Within vdW-DF3-opt2, Ti3N in R-3c is found to have a volume of 14 Å³/atom.

Within r2SCAN, CdBeO2 in I-42d (-2% uniaxial deformation along [100]) is found to have a volume of 10 Å³/atom.

Within PBEsol, AlMgB4 in P6/mmm is found to have a volume of 9 Å³/atom.

Au4Sc in I4/m (+2.4% uniaxial deformation along [110]) was studied in PBEsol, where its volume equals 17 Å³/atom.

Pb2La2S3OCl2 in Pm was studied in PBEsol, where its volume equals 29 Å³/atom.

AlGaInN3 in Cm was studied in PBEsol, where its volume equals 12 Å³/atom.

Within MACE-MPA-0+D3(BJ) (machine-learned potential), K2NaTaO8 in I-42m (remark: doubtful: it relaxed to a cell whose proportions differ from the given one's by over 8%) is found to have a volume of 15 Å³/atom.

Ga2InBN4 in R3m was studied in r2SCAN, where its volume equals 11 Å³/atom.

Within r2SCAN, ordered MgS0.5Te0.5 in P3m1 (at p = 4 GPa) is found to have a volume of 26 Å³/atom.

Cr2PbO6 in P-31m was studied in r2SCAN, where its volume equals 12 Å³/atom.

ordered BaZr0.5Ti0.5O3 in Fm-3m was studied in SevenNet-l3i5 (machine-learned potential), where its volume equals 14 Å³/atom.

GaRhLi2 in F-43m was studied in PET-OMAD-S (machine-learned potential), where its volume equals 13 Å³/atom. Experiment gives GaRhLi2 (F-43m) a volume of 13.72 Å³/atom (diffraction).

Al3CoRu2 in Cmmm was studied in OFR2, where its volume equals 13 Å³/atom.

Within HSEsol, GaNiMo2 in F-43m is found to have a volume of 14 Å³/atom.

TaTiB2 in Amm2 was studied in HSE06, where its volume equals 11 Å³/atom.

ordered ScIn0.5Ga0.5O3 in P-3m1 (at p = 3 GPa) was studied in PBEsol, where its volume equals 12 Å³/atom.

Within PET-MAD-S 1.6 (machine-learned potential), HgCu2SiSe2Te2 in Fmm2 is found to have a volume of 25 Å³/atom.

V2BaO6 in Pbam was studied in N12, where its volume equals 13 Å³/atom.

Within HSE06, Al2Ga5P3Sb4 in R3m (at p = 3 GPa) is found to have a volume of 24 Å³/atom.

Within optB88-vdW, TlCs3F4 in R3m (-1% isotropic strain within the (0001) plane) is found to have a volume of 25 Å³/atom.

Within LDA, InPd7 in Fm-3m is found to have a volume of 15 Å³/atom.

SnAu3Sb2 in Fmmm was studied in r2SCAN+SOC, where its volume equals 23 Å³/atom.

Within r2SCAN, ordered MgS0.5Se0.5 in P3m1 is found to have a volume of 24 Å³/atom.

SiP in R-3m (at p = 4.5 GPa) was studied in HSE06+D3(BJ), where its volume equals 18 Å³/atom. Measurements on SiP (Cmc21) at ambient pressure find a volume of 20.64 Å³/atom (293 K, diffraction).

Within r2SCAN+SOC, MgCd2SbClI2 in Pm is found to have a volume of 38 Å³/atom.

Within MACE-MPA-0 (machine-learned potential), GaZn2CuTe4 in I-42m (-0.8% isotropic strain within the (100) plane) is found to have a volume of 29 Å³/atom.

Within HSE06, PdTa in P4/mmm is found to have a volume of 16 Å³/atom.

AlGa3La in I4mm was studied in r2SCAN+SOC, where its volume equals 21 Å³/atom.

Within PBEsol, BaB2HfO6 in R-3 (-1% uniaxial deformation along [11-20]) is found to have a volume of 13 Å³/atom. When unstrained BaB2HfO6 (R3c) is measured, the volume is 13.00 Å³/atom (295 K, diffraction).

Within r2SCAN+SOC, Al2ZrSr2BaO9 in P-3m1 (+0.5% isotropic strain within the (0001) plane) is found to have a volume of 12 Å³/atom.

CuPdMnGe2 in I-4m2 was studied in PBEsol, where its volume equals 15 Å³/atom.

RhKO2 in P-3m1 was studied in r2SCAN+D3(BJ)-ATM, where its volume equals 13 Å³/atom.